Simulation summary

Compound & Symmetry & Theory & Result & experiment \\
\hline
Na3ScO2(N3)2 & R-3m & r2SCAN & calculated band gap 3.81 eV & - \\
NaAg3S2 & C2/m, #12 & r²SCAN+rVV10 & K0 35 GPa & - \\
LaAuIn & P-62m & r2SCAN & cell volume per atom 25.4 Å³/atom & volume 24.79 Å³/atom (diffraction) \\
HgAu2S2 & P21, #4 & r²SCAN+rVV10 & crystal density 9.78 g/cm³; formation energy with respect to competing phases 16 meV per atom; cohesion energy 3.03 eV per atom & - \\
HgIn2Te4 & I-42m, #121 & HSE06 & calculated Eg^dir 1.20 eV & band gap 0.9 eV (defect stannite, single crystal, 300 K, direct, E perpendicular to c, electroreflectance) \\
La2CdO2Se2 & P42/nmc, #137 & r²SCAN+rVV10 & E_form -2.68 eV per atom & - \\
LiNi2O4 & P4122, #91 & r²SCAN+U & E_form -1.22 eV per atom & - \\
AuO & P21/c, #14 & r2SCAN & E_form -0.11 eV per atom & - \\
KCuRuF7 & C2/c, #15 & r2SCAN & largest site-resolved magnetic moment 1.19 μB; magnetization 0.00 T; E(lowest non-FM order) − E(FM) -3 meV per magnetic atom & - \\
Mg3V5O8 & C222, #21 & r²SCAN+U & cell volume per atom 9.8 Å³/atom & - \\
silver monoxide & P42/m, #84 & r2SCAN & cell volume per atom 13.5 Å³/atom & AgO (C2/c): volume 13.31 Å³/atom (diffraction) \\
TiNb3O6 & R-3, #148 & PBE & crystal density 5.29 g/cm³; formation energy with respect to competing phases -66 meV per atom; cohesion energy 7.05 eV per atom & - \\
chalcopyrite silver indium ditelluride & - & PBEsol & cell volume per atom 33.0 Å³/atom & volume 33.02 Å³/atom (diffraction) \\
RbSrSb & P4/nmm, #129 & PBE & magnetization M 0.00 Bohr magnetons per atom & - \\
strontium monosilicide & P21/c, #14 & r2SCAN & crystal density 3.49 g/cm³; formation energy with respect to competing phases 77 meV per atom; cohesion energy 3.70 eV per atom & SrSi (CrB type (CaSi isotype), Cmcm): density 3.39 g/cm³ (single crystal) \\
barium zinc oxysulfide & Cmcm, #63 & r2SCAN & VB-edge O(p) orbital fraction 26 % & - \\